DFT results

- beta-AlCo: EAM (force field) longitudinal sound velocity vl (polycrystalline) 5.612 km/s, aggregate shear-wave velocity VS 2.358 km/s, Debye temperature derived from elastic moduli 336.9 K [experiment: Debye temperature = 630 K (calorimetric, adiabatic low-temperature calorimetry)]
- B1 LaBi: MACE-MPA-0 (machine-learned potential) longitudinal sound velocity vl (polycrystalline) 3.413 km/s, aggregate shear-wave velocity VS 2.009 km/s, Debye temperature derived from elastic moduli 198.6 K [experiment: Debye temperature = 179 K (NaCl type, calorimetric, extrapolated to 0 K)]
- 2H-SiGe: GGA-PBEsol longitudinal sound velocity vl (polycrystalline) 6.319 km/s, aggregate shear-wave velocity VS 3.800 km/s, Debye temperature derived from elastic moduli 452.0 K
- Mg₄SnN₄ (P4̄3m): PET-MAD-S 1.6 (machine-learned potential) longitudinal sound velocity vl (polycrystalline) 7.817 km/s, aggregate shear-wave velocity VS 4.821 km/s, Debye temperature derived from elastic moduli 673.5 K